When cubic MnCr2Ta (F-43m) (+1.2% (111) biaxial strain) is calculated with PET-OMat-S (machine-learned potential), the frequency of the lowest Γ-point optical mode (negative values denote imaginary frequencies) is 214.5 cm-1.
When orthorhombic Cd3Be2SSe4 (Imm2) is calculated with PBEsol, the cell volume per atom is 22.4 Å³/atom.
We ran r2SCAN on tetragonal CoRuY4 (I422) and found that its electronic density of states near the Fermi level (within about 0.2 eV) is 1.047 states/eV per atom.
We ran MS2 on tetragonal TiFe4Si3 (P4/mmm) and found that its calculated bandgap is 0.54 eV.
When Sr2N2Cl (C2/c) is calculated with r²SCAN-L, the heat of formation is -1.33 eV atom⁻¹.
We ran PBEsol on monoclinic Mo2HfO8 (C2/c) (-3% axial strain in the [100] direction) and found that its E(ε) − E(0) is 3.297 meV/atom and its σ_uniaxial (tensile > 0) is -2.513 GPa.
We ran v2-sregTM on hexagonal Ni3N (P-6m2) (constrained to the Mn3N lattice) and found that its net magnetic moment μ is 0.15 Bohr magnetons per atom.
When trigonal ordered SnCd2Se0.5Te2.5 (P3m1) is calculated with rev-vdW-DF2, the cell volume per atom is 29.5 Å³/atom.
We ran Stillinger-Weber (force field) on hexagonal ZnTe (P63mc) (+2.4% (0001) biaxial strain) and found that its E(ε) − E(0) is 9.261 meV/atom and its mean biaxial stress (tension positive) is 2.222 GPa.
We ran HSE06 on hexagonal ScCaCsF6 (P-6) and found that its frequency of the lowest Γ-point optical mode (negative values denote imaginary frequencies) is 63.40 cm-1.
When cubic ordered SrS0.75Se0.25 (Pm-3m) is calculated with HISS+SOC, the calculated bandgap is 3.67 eV.
When rhombohedral Te2As2S (R-3m) is calculated with r²SCAN+D4 (remark: doubtful), the hole effective mass (harmonic mean over directions) is 0.311 m0.
We ran HSE06 on tetragonal Pd4NiCoFe2P4 (I-42m) (strained +2.25% in shear between [100] and [001]) and found that its calculated bandgap is 0.00 eV.
When tetragonal Zn2SrSiAs (I4mm) is calculated with HSE06, the electronic density of states near the Fermi level (within about 0.2 eV) is 0.343 states/eV per atom.
We ran PBEsol on monoclinic Al2Te3Se2 (Cm) and found that its cell volume per atom is 27.8 Å³/atom.
When hexagonal LiO (P63/mmc) (+2% (11-20) biaxial strain) is calculated with BEEF-vdW, the calculated lowest direct bandgap is 2.034 eV. As measured, unstrained LiO (P63/mmc) has an optical gap of 3.0 eV (powder, 295 K, UV/Vis diffuse reflectance).